Fe$_7$NiPt$_8$ (Cmmm); EAM (force field) (remark: without LO-TO splitting); highest zone-center phonon frequency: 235 cm⁻¹
NaPPdSe₄ (I4/mcm); PET-OMAD-S (machine-learned potential) (remark: without LO-TO splitting); highest zone-center phonon frequency: 447 cm⁻¹
NiAgIn2 (P2/m); MACE-MPA-0 (machine-learned potential) (remark: without LO-TO splitting); highest zone-center phonon frequency: 198 cm⁻¹
NiRu$_3$ (P$\bar{6}$m2), (0001) in-plane biaxial strain of +1%; GGA-PBE (remark: without LO-TO splitting); highest zone-center phonon frequency: 268 cm⁻¹
HfMoN2 (P-3m1); MACE-MPA-0 (machine-learned potential) (remark: without LO-TO splitting); highest zone-center phonon frequency: 471 cm⁻¹
GeSi$_6$Sn$_5$ (P3m1); GGA-PBEsol (remark: without LO-TO splitting); highest zone-center phonon frequency: 450 cm⁻¹
F$_3$Ga$_2$In$_2$N$_3$ (R3); PET-MAD-S 1.6 (machine-learned potential) (remark: without LO-TO splitting); highest zone-center phonon frequency: 761 cm⁻¹
antifluorite Mg$_2$Sn (Fm$\bar{3}$m); GGA-PBE (remark: without LO-TO splitting); highest zone-center phonon frequency: 230 cm⁻¹ [observed: highest zone-centre phonon 221 cm⁻¹ (antifluorite, ceramic, 300 K, Raman spectroscopy)]
SnGeO4 (Cmmm); MACE-MPA-0 (machine-learned potential) (remark: without LO-TO splitting); highest zone-center phonon frequency: 733 cm⁻¹
In8SeS4Te3 (Cmm2); PET-MAD-S 1.6 (machine-learned potential) (remark: without LO-TO splitting); highest zone-center phonon frequency: 312 cm⁻¹
CoPt$_2$Si$_4$Zr (Pm); PET-OMat-S (machine-learned potential) (remark: without LO-TO splitting); highest zone-center phonon frequency: 370 cm⁻¹
Sc2Ga2P2SbAs (Pmm2); SevenNet-0 (machine-learned potential) (remark: doubtful: it relaxed to a cell whose proportions differ from the given one's by over 8%; without LO-TO splitting); highest zone-center phonon frequency: 339 cm⁻¹
2H-WSe2 (P63/mmc), +3% uniaxial strain along [11-20]; LDA (remark: without LO-TO splitting); highest zone-center phonon frequency: 307 cm⁻¹ [observed: unstrained WSe2 (P63/mmc): highest zone-centre phonon 310 cm⁻¹ (resonant Raman scattering)]
MgZnO2 (Pmc21), +2% uniaxial strain along [100]; r²SCAN+D3(BJ) (remark: without LO-TO splitting); highest zone-center phonon frequency: 566 cm⁻¹
AsCa$_4$NbS$_8$ (C2/m); PET-MAD-S 1.6 (machine-learned potential) (remark: without LO-TO splitting); highest zone-center phonon frequency: 374 cm⁻¹
In3GaAs2Bi2 (R3m); PET-OMAD-S (machine-learned potential) (remark: without LO-TO splitting); highest zone-center phonon frequency: 206 cm⁻¹